Calculated properties

GGA-PBE run on CeB6 (space group Pm-3m), no spin finished: volume = 9.9 Å³/atom [experiment: CeB6 (Pm-3m): volume 10.14 Å³/atom (298 K, diffraction)]
r²SCAN run on Ti2MnFeCo4 (space group R-3m) finished: magnetic moment = 1.36 μB/atom
r²SCAN run on hafnium zirconium oxide (HfZr2O6) (space group C2/c) finished: formation energy = -3.73 eV/atom
r²SCAN run on O7P2Re (space group Pa-3) finished: computed least direct gap = 1.93 eV
r²SCAN run on TlSe-type STl finished: magnetic moment = 0.00 μB/atom
r²SCAN run on vanadium aluminum boride (V2AlB6) (space group P6/mmm) finished: bulk modulus = 264 GPa
r²SCAN run on C2CaK2O6 (space group R-3m) finished: magnetic moment = 0.00 μB/atom
r2SCAN+rVV10 with independent particles and HSE06's gap, at 589 nm run on lanthanum scandium selenide (LaScSe3) (space group Pnma), gap: HSE06, wavelength: 589, thickness: 500 finished: refractive index at 589 nm = 3.12, birefringence at 589 nm = 0.131
r2SCAN+rVV10 run on ordered Rb0.5Na2.5As (space group P-3m1) finished: formation energy = -0.52 eV/atom
r2SCAN+rVV10 run on CuZrNb2Se6 (space group P63/mcm) finished: formation energy = -1.01 eV/atom
HSEsol run on RbTlPb2F6 (space group P4mm) finished: formation energy = -2.26 eV/atom
r2SCAN+rVV10 run on cesium cobalt iron oxide (Cs4Co2Fe2O9) (space group C2) finished: largest atomic moment = 3.32 μB, magnetisation = 0.00 T, lead of parallel spins over the best other order = -566 meV per magnetic atom